Ge (I4/mmm) by DFT (PBEsol) → mass density 4.985 g/cm^3, nearest-neighbor distance averaged over all atoms 2.448 Å, lattice parameter a 6.939 Å, lattice constant c 4.020 Å, mean distance d_avg of the 4 nearest atoms from the Ge site 2.465 Å; vs lab value: Ge (Fd-3m): density 5.323 g/cm³ (at STP)
SrSiP (R3) by DFT (PBEsol) → mass density 3.564 g/cm^3, nearest-neighbor distance averaged over all atoms 2.610 Å, lattice parameter a 9.362 Å, lattice constant c 10.80 Å, mean distance d_avg of the 3 nearest atoms from the P site 2.398 Å
Al2PAs (P-4m2) by DFT (PBE) → mass density 2.996 g/cm^3, nearest-neighbor distance averaged over all atoms 2.418 Å, lattice parameter a 3.974 Å, lattice constant c 5.612 Å, mean distance d_avg of the 4 nearest atoms from the Al site 2.433 Å
Ti4Ge3C (P-43m) by DFT (PBEsol) → mass density 4.335 g/cm^3, nearest-neighbor distance averaged over all atoms 2.172 Å, lattice parameter a 5.445 Å, avg. 1NN shell distance (Ti site) 1.966 Å
NbSeTe (P63mc) by rev-vdW-DF2 → mass density 6.764 g/cm^3, nearest-neighbor distance averaged over all atoms 2.673 Å, lattice parameter a 3.556 Å, lattice constant c 13.43 Å, mean distance d_avg of the 6 nearest atoms from the Nb site 2.708 Å
PbZnO2 (Pmma) by rVV10 → mass density 6.926 g/cm^3, nearest-neighbor distance averaged over all atoms 2.120 Å, lattice parameter a 5.764 Å, unit-cell parameter b 5.801 Å, lattice constant c 4.368 Å, mean distance d_avg of the 4 nearest atoms from the Pb site 2.396 Å
cobalt telluride (CoTe) (P6_3/mmc) by DFT (PBE) → mass density 8.720 g/cm^3, nearest-neighbor distance averaged over all atoms 2.629 Å, lattice parameter a 3.932 Å, lattice constant c 5.307 Å, mean distance d_avg of the 8 nearest atoms from the Co site 2.635 Å; vs lab value: density 8.77 g/cm³ (B8), a = 3.886, c = 5.36 Å (NiAs type)
NiCu2Ag intermetallic (P4/mmm) by DFT (PBE) → mass density 9.292 g/cm^3, nearest-neighbor distance averaged over all atoms 2.634 Å, lattice parameter a 3.783 Å, lattice constant c 3.667 Å, mean distance d_avg of the 12 nearest atoms from the Ag site 2.648 Å
SnReS2Se2 (P3m1) by r²SCAN+D3(BJ) → mass density 6.766 g/cm^3, nearest-neighbor distance averaged over all atoms 2.538 Å, lattice parameter a 3.496 Å, lattice constant c 12.22 Å, mean distance d_avg of the 6 nearest atoms from the Sn site 2.626 Å
Fe2CsSiAs (I4mm), spins alternating (110) planes by DFT (PBEsol) → mass density 5.285 g/cm^3, nearest-neighbor distance averaged over all atoms 2.521 Å
tungsten telluride (WTe2) (Pnma) by rVV10 → mass density 8.977 g/cm^3, nearest-neighbor distance averaged over all atoms 2.791 Å, lattice parameter a 6.371 Å, unit-cell parameter b 3.567 Å, lattice constant c 14.29 Å, shortest distance between tungsten and a neighbouring atom 2.755 Å; vs lab value: WTe2 (Pmn21): density 9.4 g/cm³
Fe2MnPt3Ni2 intermetallic (Cmmm) by DFT (PBEsol) → mass density 14.06 g/cm^3, nearest-neighbor distance averaged over all atoms 2.588 Å, lattice parameter a 7.285 Å, unit-cell parameter b 7.487 Å, lattice constant c 3.764 Å, mean distance d_avg of the 12 nearest atoms from the Mn site 2.615 Å
indium silver oxide (InAgO) (Cmme) by DFT (PBE) → mass density 6.398 g/cm^3, nearest-neighbor distance averaged over all atoms 2.163 Å, lattice parameter a 6.375 Å, unit-cell parameter b 8.434 Å, lattice constant c 4.609 Å, mean distance d_avg of the 2 nearest atoms from the Ag site 2.087 Å
HfNbTiO6 (P3m1) by DFT (LDA) → mass density 7.856 g/cm^3, nearest-neighbor distance averaged over all atoms 2.074 Å, lattice parameter a 3.483 Å, lattice constant c 8.353 Å, mean distance d_avg of the 8 nearest atoms from the Nb site 2.103 Å
copper gallium selenide (CuGa5Se8) (P-42m) by DFT (PBEsol) (remark: doubtful) → mass density 5.350 g/cm^3
WTiCN (Pmm2) by DFT (PBE) → mass density 10.34 g/cm^3, nearest-neighbor distance averaged over all atoms 2.161 Å, lattice parameter a 2.796 Å, unit-cell parameter b 2.914 Å, lattice constant c 5.080 Å, mean distance d_avg of the 6 nearest atoms from the Ti site 2.208 Å
hafnium rhenium sulfide (Hf3ReS8) (Pmm2) by PBE+D3(BJ) → mass density 6.732 g/cm^3, nearest-neighbor distance averaged over all atoms 2.482 Å, lattice parameter a 3.386 Å, unit-cell parameter b 12.03 Å, lattice constant c 5.924 Å, mean distance d_avg of the 6 nearest atoms from the Hf site 2.537 Å
Ti2AgAl (P4/mmm) by DFT (PBE) → mass density 5.758 g/cm^3, nearest-neighbor distance averaged over all atoms 2.823 Å, lattice parameter a 2.862 Å, lattice constant c 8.119 Å, mean distance d_avg of the 8 nearest atoms from the Ag site 2.893 Å
TmFe2In intermetallic (Fm-3m) by DFT (PBEsol) → mass density 10.08 g/cm^3, nearest-neighbor distance averaged over all atoms 2.766 Å, lattice parameter a 6.387 Å, mean distance d_avg of the 8 nearest atoms from the Fe site 2.766 Å
CuCoAl2 intermetallic (Fm-3m) by DFT (PBEsol) → mass density 6.048 g/cm^3, nearest-neighbor distance averaged over all atoms 2.506 Å, lattice parameter a 5.787 Å, mean distance d_avg of the 8 nearest atoms from the Cu site 2.506 Å
RuCuGa (I4mm) by DFT (PBEsol) → mass density 10.04 g/cm^3, nearest-neighbor distance averaged over all atoms 2.534 Å, lattice parameter a 2.983 Å, lattice constant c 8.714 Å, mean distance d_avg of the 8 nearest atoms from the Ga site 2.537 Å
Cu4SiCS6 (C2) by DFT (PBEsol) → mass density 3.873 g/cm^3, nearest-neighbor distance averaged over all atoms 2.007 Å, lattice parameter a 10.64 Å, unit-cell parameter b 6.110 Å, lattice constant c 7.341 Å, lattice angle β of the conventional cell 119.0 degrees
β-PbF2 by DFT (PBE) → mass density 7.564 g/cm^3, nearest-neighbor distance averaged over all atoms 2.595 Å, lattice parameter a 5.994 Å, mean distance d_avg of the 8 nearest atoms from the Pb site 2.595 Å; vs lab value: density 7.79 g/cm³ (fluorite, single crystal, 300 K, X-ray density), a = 5.939 Å (powder XRD)
A15 Mo3Ge by DFT (PBEsol) → mass density 10.10 g/cm^3, nearest-neighbor distance averaged over all atoms 2.528 Å, lattice parameter a 4.912 Å, mean distance d_avg of the 14 nearest atoms from the Mo site 2.854 Å; vs lab value: density 9.7 g/cm³ (cubic), a = 4.93 Å (cubic)
ScB3N4 (C2/m) by rev-vdW-DF2 → mass density 3.174 g/cm^3, nearest-neighbor distance averaged over all atoms 1.534 Å, lattice parameter a 11.40 Å, unit-cell parameter b 2.579 Å, lattice constant c 9.877 Å, lattice angle β of the conventional cell 105.9 degrees
lead bromide (PbBr2) (P3m1) by r²SCAN+rVV10 → mass density 5.784 g/cm^3, nearest-neighbor distance averaged over all atoms 3.041 Å, lattice parameter a 4.409 Å, lattice constant c 18.78 Å, mean distance d_avg of the 3 nearest atoms from the Br site 3.042 Å; vs lab value: PbBr2 (Pnma): density 6.66 g/cm³ (given as specific gravity)
silver telluride (Ag2Te) (Cmce) by DFT (PBEsol) → mass density 8.380 g/cm^3, nearest-neighbor distance averaged over all atoms 2.841 Å, lattice parameter a 4.940 Å, unit-cell parameter b 7.426 Å, lattice constant c 7.419 Å, shortest distance between silver and a neighbouring atom 2.841 Å; vs lab value: Ag2Te (P21/c): density 8.35 g/cm³
MgCr4O8 (R-3m) by DFT (PBEsol) → mass density 4.392 g/cm^3, nearest-neighbor distance averaged over all atoms 1.946 Å, lattice parameter a 5.813 Å, lattice constant c 13.96 Å, mean distance d_avg of the 6 nearest atoms from the Cr site 1.944 Å
Tl2ClBr (P4/mmm) by DFT (PBEsol) → mass density 6.514 g/cm^3, nearest-neighbor distance averaged over all atoms 3.220 Å
Rb2LiMoF6 (Fm-3m) by DFT (PBEsol) → mass density 4.501 g/cm^3, nearest-neighbor distance averaged over all atoms 2.235 Å, lattice parameter a 8.302 Å, mean distance d_avg of the 12 nearest atoms from the Rb site 2.935 Å
MoP (P63/mmc) by DFT (PBE) → mass density 7.242 g/cm^3, nearest-neighbor distance averaged over all atoms 2.458 Å, lattice parameter a 3.239 Å, lattice constant c 12.82 Å, mean distance d_avg of the 6 nearest atoms from the P site 2.462 Å; vs lab value: MoP (hexagonal, P-6m2): density 7.34 g/cm³ (298 K)
CaGa2 intermetallic (R-3m) by DFT (PBEsol) → mass density 4.110 g/cm^3, nearest-neighbor distance averaged over all atoms 2.696 Å, lattice parameter a 4.262 Å, lattice constant c 27.66 Å, mean distance d_avg of the 3 nearest atoms from the Ga site 2.544 Å